First-principles data

| Formula | Symmetry | System | Method | Remark | Result | experimental value |
|---|---|---|---|---|---|---|
| VTi3O8 | No. 12 | ε_biax = +1.5% in the (100) plane, all other strains zero | PBEsol | doubtful | density of electronic states g(E) within roughly 0.4 eV on either side of the Fermi level 0.288 states/eV per atom; spin polarization ratio near the Fermi energy 86.22 % | - |
| Mo2SSe3 | P3m1 | - | GFN1-xTB (tight binding) | doubtful: it relaxed to a cell whose proportions differ from the given one's by over 8% | total energy with respect to the P-6m2-ordered phase 7.654 meV per atom | - |
| Sn3Mg4SiP8 | No. 156 | - | PET-OMat-S (machine-learned potential) | without LO-TO splitting | highest phonon wavenumber at q = 0 (without LO–TO splitting) 488 1/cm | - |
| SnTl2Te3 | No. 12 | - | LDA | without LO-TO splitting | highest phonon wavenumber at q = 0 (without LO–TO splitting) 195 1/cm | - |
| Ca2Ti2MnO8 | C2/m | +2% biaxial strain in the (001) plane | PBEsol | - | a 11.25 angstrom; unit-cell parameter b 6.147 angstrom; lattice constant c 4.860 angstrom; calculated density 3.807 g cm⁻³; mean nearest-neighbour distance 1.960 angstrom; minimum first-shell distance around Ti 1.909 angstrom | - |
| LiTaO3 | Pnma | - | MACE-MPA-0+D3(BJ) (machine-learned potential) | - | average volume per atom 10.0 Å³ per atom | LiTaO3 (R3c): volume = 10.56 Å³/atom (diffraction) |
| Mo2Se3Te | Imm2 | +1.5% biaxial strain in the (010) plane | rev-vdW-DF2 | - | direction-averaged hole mass m_h (harmonic mean) 1.032 mₑ; strain energy per atom 5.453 meV per atom; mean in-plane normal stress in the tension-positive convention 2.723 GPa | - |
| MoHfN2 | No. 187 | - | MS2 | - | computed E_g 0.00 eV | - |
| Cr2Y2O3S3 | No. 115 | - | PBEsol | - | density of electronic states g(E) within roughly 0.2 eV on either side of the Fermi level 0.357 states/eV per atom; spin polarization ratio near the Fermi energy 92.26 %; largest local spin magnetic moment μ_spin 2.619 μB | - |
| HgZnSeTe | No. 25 | +3% (001) biaxial strain | PBE | - | a 4.485 angstrom; unit-cell parameter b 4.539 angstrom; lattice constant c 6.009 angstrom; calculated density 6.415 g cm⁻³; mean nearest-neighbour distance 2.645 angstrom; minimum first-shell distance around Te 2.690 angstrom | - |
| Al3GaInAs5 | No. 160 | +0.75% (0001) biaxial strain | PBE | - | average volume per atom 25.0 Å³ per atom | - |
| Tl2InGaSe4 | I-42m | +3% uniaxial strain along [001] | PBE | - | a 8.193 angstrom; lattice constant c 6.966 angstrom; calculated density 6.457 g cm⁻³; mean nearest-neighbour distance 2.751 angstrom; minimum first-shell distance around Se 2.484 angstrom; maximum distance from Se to its first-shell neighbors 2.663 angstrom | - |
| HgPb | R-3m | - | PBE | - | density of electronic states g(E) within roughly 0.2 eV on either side of the Fermi level 0.470 states/eV per atom; ⟨v_F⟩ 9.782 10⁵ m/s | - |
| 3C-silicon carbide | - | - | GFN1-xTB (tight binding) | - | computed direct band gap 3.830 eV | smallest direct gap = 6.0 eV (cubic, 300 K) |
| BiV6Sb | No. 187 | - | PBE | - | average volume per atom 16.0 Å³ per atom | - |
| YScInN3 | P3m1 | -3% uniaxial strain along [0001], other dimensions held | LDA | - | computed direct band gap 1.987 eV | - |
| Sn2AuAg5 | No. 25 | - | rSCAN | doubtful: it includes the strain energy of another functional's geometry | formation enthalpy -0.01 eV/atom | - |
| wurtzite CdTe | P63mc | - | r²SCAN | - | average volume per atom 35.0 Å³ per atom | CdTe (F-43m): volume = 34.01 Å³/atom (diffraction) |
| Be2CaCS | No. 156 | +2.4% (0001) biaxial strain | SevenNet-l3i5 (machine-learned potential) | - | strain energy per atom 9.826 meV per atom; mean in-plane normal stress in the tension-positive convention 4.786 GPa | - |
| P2O2Te | No. 139 | - | MACE-MPA-0 (machine-learned potential) | without LO-TO splitting | highest phonon wavenumber at q = 0 (without LO–TO splitting) 380 1/cm | - |
| AlInScN3 | No. 44 | - | LDA | doubtful: it includes the strain energy of another functional's geometry | formation enthalpy -1.40 eV/atom | - |
| rock-salt LiBr | Fm-3m | - | PBE+D3(BJ) | - | average volume per atom 19.5 Å³ per atom | volume = 20.81 Å³/atom (diffraction) |
| NiFeMn | No. 156 | - | PBE | - | formation enthalpy 0.12 eV/atom | - |
| hcp indium | - | - | optB88-vdW | without LO-TO splitting | highest phonon wavenumber at q = 0 (without LO–TO splitting) 109 1/cm | - |